Crystal & Space group & Case & Functional & Remark & Volume [Å³/atom] & lab value \\
\hline
La3Se2SF3 & R32 & - & PET-MAD-S 1.6+D3(BJ) (machine-learned potential) & - & 20.6 & - \\
In2Ga2TeSe2S & Cm & - & SevenNet-0+D3(BJ) (machine-learned potential) & - & 27.3 & - \\
MgZnSe2 & P3m1 & -1% uniaxial strain along [0001] & WC & - & 24.9 & - \\
AgAuCl$_{4}$ (silver tetrachloroaurate) & C2/c, monoclinic & ε$_{biax}$ = +1% in the (001) plane & HSE06+D3(BJ) & - & 24.2 & unstrained AgAuCl4 (C2/c): volume 24.88 Å³/atom (diffraction) \\
Pt$_{3}$PdS$_{4}$ & C2/m, monoclinic & - & SOGGA & - & 16.4 & - \\
MgKRbH$_{4}$ & I4mm, tetragonal & pressure: 15 GPa & r2SCAN+D3(BJ) & - & 11.6 & - \\
LaZrC & Pmmn & - & PET-OMat-S (machine-learned potential) & - & 22.7 & - \\
Sr6SiGeO2 & Imm2 & - & HSE06 & - & 25.7 & - \\
Ga4AlP4As & Imm2 & +0.8% biaxial strain in the (010) plane & r2SCAN & - & 21.0 & - \\
GaS & Fmm2 & - & rVV10 & - & 22.6 & GaS (P63/mmc): volume 21.57 Å³/atom (diffraction) \\
AlHg$_{2}$AgTe$_{4}$ & I-42m, tetragonal & pressure: 1.5 GPa & r2SCAN & - & 32.0 & - \\
Zn$_{2}$Pt$_{3}$CdMg$_{2}$ & Immm, orthorhombic & - & HSE06 & - & 15.7 & - \\
Al$_{2}$GaN$_{3}$ & P3m1, trigonal & under uniaxial strain of -1% in the [0001] direction & r2SCAN & - & 10.7 & - \\
CsAuF$_{6}$ (cesium hexafluoroaurate) & R-3, rhombohedral & ε$_{biax}$ = -2% in the (10-10) plane & r2SCAN & - & 17.3 & - \\
Si2Ge3C & Imm2 & at 5 GPa & PBEsol & - & 17.0 & - \\
RbKSn2Sb2 & P4mm & - & PBEsol & - & 37.8 & - \\
YAgTe2 & P212121 & - & MACE-MPA-0+D3(BJ) (machine-learned potential) & - & 28.4 & - \\
AuPtScMg & F-43m, cubic & - & PET-MAD-S 1.6 (machine-learned potential) & - & 17.6 & - \\
Pb4Hg3S6Se & R3m & at 1 GPa & PBEsol & - & 29.9 & - \\
K4H2ClBr & P2/m & - & r2SCAN+D3(BJ) & - & 27.6 & - \\
TiAuB & Cmcm & - & r2SCAN & - & 12.6 & - \\
PtCaSi & P4/nmm, tetragonal & - & r2SCAN & - & 20.4 & - \\
Ir$_{4}$FeGe$_{3}$ & P4/mmm, tetragonal & - & r2SCAN & doubtful & 14.2 & - \\
vacancy-ordered double perovskite cesium tellurium chloride & - & - & SCAN & - & 32.1 & volume 31.65 Å³/atom (diffraction) \\
Cu$_{2}$SrO$_{2}$ & I4$_{1}$/amd, tetragonal & under uniaxial strain of -1.6% in the [110] direction & r2SCAN & - & 14.5 & - \\
Zn$_{3}$Zr$_{2}$Ge & Pmm2, orthorhombic & - & HSE12s & - & 17.2 & - \\
PbTiO$_{3}$ (lead titanate) & R3m, rhombohedral & - & HSE12s & - & 12.2 & PbTiO3 (P4mm): volume 12.62 Å³/atom (298 K, diffraction) \\
W$_{2}$NbB$_{6}$ & R-3m, rhombohedral & - & optB88-vdW & - & 9.1 & - \\
PbGe$_{3}$ & I-42d, tetragonal & - & LDA & - & 25.3 & - \\
ZrSi$_{2}$C$_{3}$ & Imm2, orthorhombic & ε$_{biax}$ = -3.6% in the (100) plane & PET-MAD-S 1.6 (machine-learned potential) & - & 11.5 & - \\
Zn$_{2}$GeSiSbAs$_{3}$ & P1, triclinic & - & MACE-MPA-0 (machine-learned potential) & - & 24.2 & - \\
hexagonal tungsten disilicide & P6$_{2}$22, hexagonal & under uniaxial strain of +0.5% in the [1-100] direction & PBEsol & - & 13.3 & unstrained WSi2 (I4/mmm): volume 13.48 Å³/atom (diffraction) \\